{"compound": "TiAg2Al", "space_group": "P4/mmm", "method": "HISS", "calculated band gap [eV]": 0.00}
{"compound": "trigonal In2Al4As5P", "space_group": "No. 156", "system": "lattice parameters set to Ga2Al4As5P values", "method": "TASK", "calculated band gap [eV]": 1.91}
{"compound": "ZnBe2S3", "space_group": "Cc", "method": "MS-PBEl", "hole mass (harmonic mean over directions) [m_e]": 0.494, "median energy of the optical transitions [eV]": 7.487}
{"compound": "monoclinic Pb3Sn2HgS6", "space_group": "No. 12", "method": "hybrid DFT (HSE06)", "calculated band gap [eV]": 0.71}
{"compound": "tetragonal Hg2MgSTe2", "space_group": "No. 119", "method": "DFT (r2SCAN)", "volume [Å³ per atom]": 31.6}
{"compound": "monoclinic ordered NaAl0.5Ga0.5Te2", "space_group": "No. 7", "method": "GAM", "hole mass (harmonic mean over directions) [m_e]": 0.455}
{"compound": "monoclinic Cd3AsCl3", "space_group": "No. 6", "method": "hybrid DFT (HSE06)", "calculated smallest direct gap [eV]": 1.548, "hole mass (harmonic mean over directions) [m_e]": 0.321}
{"compound": "Mo2W2S5Te3", "space_group": "P3m1", "method": "rVV10", "shear modulus (Hill average) [GPa]": 34.40, "Young's modulus (Hill average) [GPa]": 84.82, "elastic constant C11 [GPa]": 173.9, "elastic constant C12 [GPa]": 38.80, "elastic constant C13 [GPa]": 14.93, "elastic constant C33 [GPa]": 60.25}
{"compound": "ZrNbNi2Ge2", "space_group": "Pmn21", "method": "DFT (r2SCAN)", "density [g/cm³]": 8.361, "mean distance to the nearest neighbour [Å]": 2.480, "lattice constant a [Å]": 3.830, "lattice constant b [Å]": 6.403, "lattice constant c [Å]": 7.237, "mean distance from the Nb site to its 16 nearest neighbours [Å]": 2.997}
{"compound": "rhombohedral VGaSe2", "space_group": "No. 166", "method": "DFT (r2SCAN)", "density of states within about 0.2 eV of the Fermi level [states/eV per atom]": 0.555, "mean Fermi velocity [10⁵ m/s]": 4.318}
{"compound": "monoclinic Hf3Se4Te2", "space_group": "No. 12", "system": "under an applied pressure of 0.5 GPa", "method": "rev-vdW-DF2", "density of states within about 0.2 eV of the Fermi level [states/eV per atom]": 0.157}
{"compound": "cubic LiBaH3", "space_group": "No. 221", "method": "PBEsol+D3(BJ)", "remark": "without LO-TO splitting", "highest zone-center phonon frequency [cm⁻¹]": 959}
{"compound": "hexagonal VW3Se6Te2", "space_group": "No. 187", "method": "DFT (r2SCAN)", "remark": "doubtful: the average over energy may be far from the value at the Fermi level itself, and can even change the other way", "density of states within about 0.4 eV of the Fermi level [states/eV per atom]": 0.123}
{"compound": "tetragonal Cu2CdGeTe4", "space_group": "No. 121", "system": "(001) plane strained biaxially by -1.2%", "method": "DFT (r2SCAN)", "volume [Å³ per atom]": 28.4}
{"compound": "monoclinic C4H5F2NO2", "space_group": "No. 14", "system": "under an applied pressure of 4.5 GPa", "method": "DFT (r2SCAN)", "mean electron effective mass [electron masses]": 2.75}
{"compound": "tetragonal CTe2", "space_group": "No. 136", "system": "under an applied pressure of 2 GPa", "method": "DFT (LDA)", "calculated band gap [eV]": 0.16}
{"compound": "monoclinic C2Br6Se", "space_group": "No. 11", "system": "under an applied pressure of 3 GPa", "method": "rev-vdW-DF2", "calculated band gap [eV]": 0.68}
{"compound": "RuPt4Zn", "space_group": "P4/mmm", "method": "PBEsol+SOC", "density of states within about 0.2 eV of the Fermi level [states/eV per atom]": 0.831}
{"compound": "rhombohedral BaCa2Zn2Ga2", "space_group": "No. 166", "method": "rSCAN", "remark": "doubtful: it includes the strain energy of another functional's geometry", "formation energy [eV per atom]": -0.40}
{"compound": "tetragonal SnSe", "space_group": "No. 87", "system": "(001) plane strained biaxially by -1.6%", "method": "hybrid DFT (HSE06)", "calculated smallest direct gap [eV]": 1.692, "experimental value": "unstrained SnSe (orthorhombic layered, Pnma): smallest direct gap 1.06 eV (single crystal, 300 K, spectroscopic ellipsometry)"}
{"compound": "MgPtNiIn", "space_group": "F-43m", "system": "+2% uniaxial strain along [111], other dimensions held", "method": "DFT (r2SCAN)", "density of states within about 0.2 eV of the Fermi level [states/eV per atom]": 0.512, "mean Fermi velocity [10⁵ m/s]": 6.706, "energy relative to the unstrained cell [meV/atom]": 4.074, "uniaxial stress, positive in tension [GPa]": 4.222}
{"compound": "InAgO", "space_group": "Cmme", "method": "DFT-PBEsol", "calculated band gap [eV]": 0.00}
{"compound": "rhombohedral Fe3Sn2", "space_group": "No. 166", "system": "ε_[0001] = +3%, uniaxial", "method": "DFT-PBEsol", "mean transverse strain [%]": -0.474}
{"compound": "cubic MoMnAs", "space_group": "No. 215", "system": "ε_[110] = +0.75%, uniaxial", "method": "DFT (r2SCAN)", "density of states within about 0.4 eV of the Fermi level [states/eV per atom]": 0.400, "energy relative to the unstrained cell [meV/atom]": 0.521, "uniaxial stress, positive in tension [GPa]": 1.454}
{"compound": "B4NP2As", "space_group": "P3m1", "method": "GFN1-xTB (tight binding)", "remark": "without LO-TO splitting", "highest zone-center phonon frequency [cm⁻¹]": 903}
{"compound": "monoclinic Pb4CdS2Te3", "space_group": "No. 8", "method": "HSEsol", "calculated smallest direct gap [eV]": 1.096}
{"compound": "MgAl2O4 spinel", "space_group": "Fd-3m", "system": "-0.75% uniaxial strain along [111]", "method": "DFT (r2SCAN)", "reflectance at 589 nm [%]": 6.519, "refractive index at 589 nm": 1.686, "extinction coefficient at 589 nm": 0.000, "refractive index at 193 nm": 1.986, "extinction coefficient at 193 nm": 0.099, "experimental value": "unstrained MgAl2O4 (Fd-3m): refractive index 1.714 (at 589 nm)"}
{"compound": "orthorhombic Cd2SnSTeSe", "space_group": "No. 63", "method": "PET-OMat-S (machine-learned potential)", "volume [Å³ per atom]": 25.8}
{"compound": "tetragonal ScCoC", "space_group": "No. 131", "system": "AFM, alternating (001) planes", "method": "DFT (LDA)", "remark": "doubtful: it includes the strain energy of another functional's geometry", "energy relative to the ferromagnetic start [meV per Co atom]": -1.47}
{"compound": "Ga2BN3", "space_group": "Imm2", "system": "at 5 GPa", "method": "DFT-PBEsol", "lowest optical phonon at the zone centre (negative if imaginary) [cm⁻¹]": 177.6}
{"compound": "rhombohedral InIrF6", "space_group": "No. 148", "method": "PET-MAD-S 1.6 (machine-learned potential)", "formation energy [eV per atom]": -2.14}
{"compound": "monoclinic MgPb3S4", "space_group": "No. 12", "method": "hybrid DFT (HSE06)", "calculated band gap [eV]": 1.27}